{"formula": "Mg4CBr4", "sg": "I4/mmm", "xc": "DFT (PBE)", "volume [Å³/atom]": 20.3}
{"formula": "Li2AgPb", "sg": "F-43m, cubic", "measured": "volume 18.61 Å³/atom (diffraction)", "xc": "r2SCAN meta-GGA", "volume [Å³/atom]": 18.7}
{"formula": "Na3As", "sg": "Fm-3m, cubic", "case": "[110] axis strained uniaxially by -1%", "measured": "unstrained Na3As (P63/mmc): volume 25.17 Å³/atom (diffraction)", "xc": "DFT (PBEsol)", "volume [Å³/atom]": 22.0}
{"formula": "K2PdCl4", "sg": "P4/mmm", "case": "+1.5% biaxial strain in the (001) plane", "measured": "unstrained K2PdCl4 (P4/mmm): volume 28.77 Å³/atom (diffraction)", "xc": "r2SCAN meta-GGA", "volume [Å³/atom]": 29.7}
{"formula": "Cs2NaAgF6", "sg": "Fm-3m, cubic", "xc": "WC", "volume [Å³/atom]": 17.3}
{"formula": "beta-ZrMo2O8", "case": "biaxially strained by +3% in the (010) plane", "measured": "unstrained ZrMo2O8 (C2/c): volume 13.00 Å³/atom (diffraction)", "xc": "PET-OMat-S (machine-learned potential)", "volume [Å³/atom]": 13.8}
{"formula": "Hf3Ti3C4", "sg": "P3m1, trigonal", "xc": "MACE-MPA-0 (machine-learned potential)", "volume [Å³/atom]": 14.0}
{"formula": "InGaAl2N4", "sg": "P3m1, trigonal", "xc": "PW91", "volume [Å³/atom]": 12.2}
{"formula": "Li3Zn2Bi2", "sg": "C2/m, monoclinic", "xc": "vdW-DF", "volume [Å³/atom]": 22.1}
{"formula": "TiTaSiGe", "sg": "Pmmm", "case": "-2% biaxial strain in the (001) plane", "xc": "r2SCAN meta-GGA", "volume [Å³/atom]": 15.4}
{"formula": "Mg6AlSn", "sg": "P-6m2, hexagonal", "xc": "r2SCAN meta-GGA", "volume [Å³/atom]": 21.4}
{"formula": "pyrochlore Lu2Zr2O7", "xc": "DFT (PBE)", "volume [Å³/atom]": 13.0}
{"formula": "In2B4N3P3", "sg": "Cm, monoclinic", "xc": "DFT (PBEsol)", "volume [Å³/atom]": 11.7}
{"formula": "In2PSb", "sg": "P-4m2, tetragonal", "xc": "DFT (PBE)", "volume [Å³/atom]": 31.2}
{"formula": "LiGaTaP3", "sg": "Ama2, orthorhombic", "xc": "r2SCAN meta-GGA", "volume [Å³/atom]": 16.4}
{"formula": "LuTaO4", "sg": "P2/c, monoclinic", "measured": "volume 11.92 Å³/atom (diffraction)", "xc": "CHGNet 0.3.0 (machine-learned potential)", "volume [Å³/atom]": 12.6}
{"formula": "FePb2TaO6", "sg": "Fm-3m, cubic", "xc": "PET-OMat-S (machine-learned potential)", "remark": "not the ground state", "volume [Å³/atom]": 12.7}
{"formula": "ZrAs", "sg": "Fm-3m, cubic", "measured": "ZrAs (P63/mmc): volume 20.16 Å³/atom (diffraction)", "xc": "DFT (PBE)", "volume [Å³/atom]": 20.5}
{"formula": "NaYAsBr", "sg": "R3m", "case": "at 8 GPa", "xc": "BLYP", "volume [Å³/atom]": 24.1}
{"formula": "Sr3In3Si2TaO14", "sg": "P321, trigonal", "xc": "r2SCAN meta-GGA", "volume [Å³/atom]": 14.4}
{"formula": "Au", "sg": "Fm-3m", "measured": "volume 16.88 Å³/atom (293 K, diffraction)", "xc": "DFT (PBEsol)", "volume [Å³/atom]": 17.3}
{"formula": "BiPb2TaO6", "sg": "Fm-3m", "xc": "DFT (PBE)", "volume [Å³/atom]": 15.9}
{"formula": "ZnInGaTe4", "sg": "C2", "case": "+3% biaxial strain in the (001) plane", "xc": "r2SCAN meta-GGA", "volume [Å³/atom]": 34.0}
{"formula": "LaSc2SbO6", "sg": "R32", "xc": "SevenNet-0 (machine-learned potential)", "volume [Å³/atom]": 13.5}
{"formula": "Ta2WMoC4", "sg": "Amm2, orthorhombic", "case": "biaxially strained by -3% in the (010) plane", "xc": "r2SCAN meta-GGA", "volume [Å³/atom]": 10.4}
{"formula": "NaBiO3", "sg": "R3c, rhombohedral", "measured": "NaBiO3 (R-3): volume 14.30 Å³/atom (diffraction)", "xc": "DFT (PBEsol)", "volume [Å³/atom]": 13.3}
{"formula": "CoAgCu", "sg": "P3m1, trigonal", "xc": "DFT (PBEsol)", "volume [Å³/atom]": 13.0}
{"formula": "In2GaN3", "sg": "Cm", "case": "-1.5% biaxial strain in the (010) plane", "xc": "DFT (PBEsol)", "volume [Å³/atom]": 13.8}
{"formula": "Cd6S5Te", "sg": "P3m1", "case": "-1.5% biaxial strain in the (0001) plane", "xc": "MACE-MPA-0 (machine-learned potential)", "volume [Å³/atom]": 27.4}
{"formula": "TiNbTe4", "sg": "P-6m2, hexagonal", "case": "4 GPa", "xc": "rev-vdW-DF2", "volume [Å³/atom]": 24.9}
{"formula": "W2Re2S4TeSe3", "sg": "Pm", "case": "at 2 GPa", "xc": "PBE+D3(BJ)", "volume [Å³/atom]": 18.3}
{"formula": "SnC", "sg": "P6_3mc, hexagonal", "xc": "PET-MAD-S 1.6 (machine-learned potential)", "volume [Å³/atom]": 16.1}